DFT results

CuAlNBr (I212121) by PET-MAD-S 1.6 (machine-learned potential) -> compression modulus 88 GPa
ordered Ba₀.₅Sr₀.₅ZrO₃ (P4/mmm, #123) by PBE -> computed lowest direct bandgap 3.554 eV
Li₃Ni₃AgO₈ (R3̄m, #166) by PET-OMat-S (machine-learned potential) -> atomic volume 9.8 Å^3/atom
YHf₂Ta (Pmm2, #25) by PBE -> atomic volume 23.1 Å^3/atom
Nb₂O₅ (Pmmn, #59) by PBEsol -> atomic volume 13.9 Å^3/atom; vs experiment: Nb2O5 (C2/c): volume 11.91 Å³/atom (diffraction)
CoCu (Pm3̄m, #221) by LDA -> total magnetic moment per atom 0.77 Bohr magnetons per atom
ordered Ge₀.₅Si₀.₅O₂ (C2, #5), -2.4% biaxial strain in the (001) plane by HSE06@PBE -> computed lowest direct bandgap 6.167 eV
P₂O₅ (Fdd2, #43) by r²SCAN -> cell length a 8.131 angstrom, cell length b 16.32 angstrom, c lattice constant 5.267 angstrom, density 2.698 g cm⁻³, ⟨dNN⟩ 1.499 angstrom; vs experiment: a = 8.115, b = 16.314, c = 5.265 Å (diffraction, on the paper's own axes), density 2900 kg/m³ (three-dimensional framework form)
ordered InP₀.₇₅As₀.₂₅ (Amm2, #38) by PBE+D3(BJ) -> atomic volume 26.5 Å^3/atom
GeS, sheet by HSE06@PBE -> ionisation energy 5.55 eV
AuNiO₂ (P6₃/mmc, #194) by PBEsol -> near-Fermi-level density of states (DOS, window half-width ≈ 0.2 eV) 0.540 states/eV per atom, electron spin polarization in an energy window around EF 59.19 %, maximum spin magnetic moment on a single atom 0.647 μ_B
AgSn (P4/mmm, #123) by RPBE -> near-Fermi-level density of states (DOS, window half-width ≈ 0.2 eV) 0.362 states/eV per atom, Fermi velocity averaged over the Fermi surface 12.02 10⁵ m/s
Ag3Cu3Sn2 (Pm), -1% biaxial strain in the (001) plane by PBEsol -> atomic volume 16.0 Å^3/atom
PbSnPBi (R3m, #160) by PET-MAD-S 1.6+D3(BJ) (machine-learned potential) (remark: without LO-TO splitting) -> highest optical phonon frequency at Γ 351 cm-1
La₃InSi (Pm3̄m, #221) by PET-OMat-S (machine-learned potential) -> ΔEf -0.26 eV per atom
Rh₂AgCu₃ (Pm, #6) by revPBE (remark: doubtful: it includes the strain energy of another functional's geometry) -> ΔEf 0.13 eV per atom
In₂AlAsSb₂ (P3m1, #156), on the lattice of In2GaAsSb2 by HSE06 -> computed energy gap 0.00 eV
Zr₃Sn (Fm3̄m, #225) by PBEsol -> atomic volume 21.4 Å^3/atom; vs experiment: Zr3Sn (Pm-3n): volume 22.31 Å³/atom (diffraction)
TiO2(B) (C2/m) by PBEsol -> ΔE (vs. Pbca phase) -5.59 meV/atom
Ba₂PbHf₃O₉ (P4/mmm, #123), +1.5% biaxial strain in the (110) plane by PET-OMat-S (machine-learned potential) -> strain-induced change in total energy 6.348 meV/atom, avg. in-plane stress (+ = tension) 4.492 GPa
MoFeNi₂ (Pmmm, #47) by PBEsol -> ΔEf 0.00 eV per atom
Sc₂AlN₃ (Immm, #71) by r²SCANh -> computed energy gap 1.53 eV
ZrSi₂O₆ (C222, #21), +1% uniaxial strain along [100] by PBE -> computed lowest direct bandgap 5.278 eV
Au5Ag6In3 (P3m1), -0.75% biaxial strain in the (0001) plane by PBEsol -> out-of-plane strain normal to (0001) 0.863 %